Computed values

## Co2GaF7 (space group P21212)
r²SCAN+U results
cell volume per atom: 11.4 Å^3/atom

## rhombohedral In₃WO₆ (space group R-3)
r²SCAN+U results
G-modulus: 59 GPa
modulus of elasticity in tension: 161 GPa

## orthorhombic Rh₂WO₆ (space group Pbcn)
r²SCANh results
theoretical bandgap energy: 0.00 eV

## trigonal BaPbSn (space group P-3m1)
r²SCAN+rVV10 results
cell volume per atom: 36.2 Å^3/atom

## orthorhombic TeO₂ (space group P2₁2₁2₁)
r²SCAN+rVV10 results
cell volume per atom: 14.5 Å^3/atom
observed: volume 15.23 Å³/atom (diffraction)

## WIr3Si4 (space group P21/m)
PET-MAD, harmonic, on a structure that the potential relaxed and DFT didn't results
minimum optical mode frequency at Γ from a machine-learning force field (MLFF, imaginary modes negative): 72 cm-1
maximum phonon frequency at Γ from a machine-learned interatomic potential (no NAC): 452 cm-1
lowest cell-doubling zone-boundary phonon frequency (MLIP, imaginary modes shown as negative): 26 cm-1
wavenumber of the largest imaginary mode from a machine-learned force field (written as negative, 0 if absent): 0 cm-1
highest phonon frequency from a machine-learned interatomic potential: 457 cm-1
average phonon frequency from a machine-learning interatomic potential: 229 cm-1

## orthorhombic FeScRuO₅ (space group Cmc2₁)
r²SCAN+U results
theoretical smallest direct gap: 0.49 eV

## lacunar spinel GaNb₄S₈
PBEsol+DMFT at 600 K with a fixed double counting results
share of the density of states projected onto magnetic ions at the poorer gap edge in dynamical mean-field theory (0 if there is no gap or a wide band sets it): 0.00 %

## tetragonal CeCu₂O₄ (space group I4₁/a)
r²SCAN+U results
largest altermagnetic splitting between spin-up and spin-down bands: 0.28 eV
average altermagnetic spin splitting: 0.056 eV
energy of the lowest non-altermagnetic order relative to the lowest altermagnetic order: 0.4 meV per magnetic atom

## cubic Mn₂TaSi (space group Fm-3m)
DFT-r2SCAN results
cell volume per atom: 12.4 Å^3/atom

## scheelite-type RbOsO₄
DFT-r2SCAN results
D_calc: 4.98 g cm⁻³
formation energy with respect to competing phases: -17 meV per atom
cohesion energy: 4.77 eV per atom

## tetragonal LiTi₂Co₂Rh₄InSn₂ (space group I4/mmm)
DFT-PBEsol results
G-modulus: 68 GPa
modulus of elasticity in tension: 180 GPa

## orthorhombic BeNb₃O₆ (space group Cmc2₁)
DFT-r2SCAN results
total magnetic moment per atom: 0.00 μ_B/atom

## trigonal TiCoNi₂Sb₄ (space group P-3m1)
PET-OMat, harmonic, on a structure that the potential relaxed and DFT didn't results
minimum optical mode frequency at Γ from a machine-learning force field (MLFF, imaginary modes negative): 81 cm-1
maximum phonon frequency at Γ from a machine-learned interatomic potential (no NAC): 254 cm-1
lowest cell-doubling zone-boundary phonon frequency (MLIP, imaginary modes shown as negative): 45 cm-1
wavenumber of the largest imaginary mode from a machine-learned force field (written as negative, 0 if absent): 0 cm-1
highest phonon frequency from a machine-learned interatomic potential: 256 cm-1
average phonon frequency from a machine-learning interatomic potential: 155 cm-1

## monoclinic CoSi₂P₄ (space group C2)
DFT-r2SCAN results
G-modulus: 59 GPa
modulus of elasticity in tension: 150 GPa

## Ca3Co2O5Br2 (space group Imm2)
r²SCAN+U+rVV10 results
cell volume per atom: 15.3 Å^3/atom